Computed values

At the PBEsol level, hexagonal Pt₃In₂ [P6₃/mmc] (-1.5% uniaxial strain along [0001]) shows a lattice constant a of 5.598 Å, a lattice constant c of 13.52 Å, a density of 14.75 g/cm³, a mean distance to the nearest neighbour of 2.731 Å, a shortest distance from In to its first shell of neighbours of 2.713 Å and a longest distance from In to its first shell of neighbours of 2.881 Å. Measurements on unstrained Pt3In2 (hexagonal Pt3Tl2 type, P63/mmc) find a = 5.576, c = 13.692 Å (300 K, x-ray powder diffraction).
At the MACE-MPA-0 (machine-learned potential) level, tetragonal IrCo₂ [I4/mcm] shows a lowest optical phonon at the zone centre (negative if imaginary) of -77.71 cm⁻¹.
According to r2SCAN, Sc2InGaSe6 [P-3m1] has a volume of 26.1 Å³ per atom.
According to PBE, tetragonal CoFe₂Ni [P4mm] has a net magnetic moment of 1.83 μB per atom.
According to r2SCAN, orthorhombic ordered Ge₀.₁₂₅Si₀.₈₇₅ [Amm2] (on the lattice of SnSi7) has a mean distance to the nearest neighbour of 2.408 Å and a mean distance from the Ge site to its 4 nearest neighbours of 2.439 Å.
At the GW (G0W0 from PBE) level, wurtzite BN (-2% biaxial strain in the (10-10) plane) shows a calculated smallest direct gap of 10.11 eV. In the lab, BN (hexagonal layered, P63/mmc) shows a smallest direct gap of 6.36 eV (film, 300 K, photocurrent excitation spectroscopy).
According to SevenNet-0 (machine-learned potential), NaCl-type SnAs has a formation energy of -0.09 eV per atom.
At the PBE level, PbSnS2 [R-3m] shows a volume of 26.0 Å³ per atom.
According to r2SCAN, rhombohedral ordered AlP₀.₅Sb₀.₅ [R3m] has a formation energy of -0.41 eV per atom.
According to PET-OMat-S (machine-learned potential), tetragonal CoRu₃AgCd₃ [P4mm] (remark: without LO-TO splitting) has a highest zone-center phonon frequency of 206 cm⁻¹.
At the PET-MAD-S 1.6+D3(BJ) (machine-learned potential) level, BiSb3SeTe5 [R3m] shows a formation energy of -0.20 eV per atom.
According to PBE, rhombohedral ordered ZnS₀.₅Te₀.₅ [R3m] has a volume of 24.9 Å³ per atom.
According to PBE, trigonal Te [P3121] has a calculated band gap of 0.00 eV. Experimentally, Te (P3121) has a band gap of 0.33 eV (hexagonal).
At the PBEsol level, trigonal Cu₂InGaO₄ [P3̄m1] (-2.4% uniaxial strain along [1-100]) shows an energy relative to the unstrained cell of 3.341 meV/atom and a uniaxial stress, positive in tension of -3.422 GPa.
At the PBE level, rhombohedral ScAlAs₂ [R3m] shows a density of 3.527 g/cm³, a mean distance to the nearest neighbour of 2.527 Å, a lattice constant a of 4.138 Å, a lattice constant c of 21.12 Å and a mean distance from the As site to its 4 nearest neighbours of 2.572 Å.
At the r2SCAN level, InBr3 [P63/m] shows a volume of 36.0 Å³ per atom. When InBr3 (C2/m) is measured, the volume is 30.33 Å³/atom (diffraction).
According to PBEsol, hexagonal Na₃Sb (-2.4% biaxial strain in the (11-20) plane) has a strain normal to the (11-20) plane of 1.066 %.
At the PW91 level, L10 FeNi [P4/mmm] shows a net magnetic moment of 1.58 μB per atom. Experimentally, FeNi (alloy, Fm-3m) has a saturation moment per atom of 1.64 μB (magnetic induction).
According to rev-vdW-DF2, ZrPtSe4 [P21/m] has a volume of 23.6 Å³ per atom.
According to r2SCAN, HfNbCr2Mo4 [P4/mmm] (+2% uniaxial strain along [001]) has a lattice constant a of 4.399 Å, a lattice constant c of 6.390 Å, a density of 10.19 g/cm³, a mean distance to the nearest neighbour of 2.709 Å, a shortest distance from Nb to its first shell of neighbours of 2.699 Å and a longest distance from Nb to its first shell of neighbours of 2.699 Å.
At the LDA level, orthorhombic In₂GaP₂Sb [Imm2] (remark: doubtful: the gap is so narrow that the bands may be inverted) shows a hole mass (harmonic mean over directions) of 0.062 m_e.
At the PBE level, monoclinic ordered Hf₀.₆Zr₀.₄N [C2/m] (-0.8% uniaxial strain along [001]) shows a longest distance from Hf to its first shell of neighbours of 2.283 Å and a mean transverse strain of 0.183 %.
According to PBE+D3(BJ), monoclinic NbWN₂Br₂ [Cm] has a volume of 16.3 Å³ per atom.
According to PBE, HfMn2P [I41/amd] has a net magnetic moment of 0.00 μB per atom.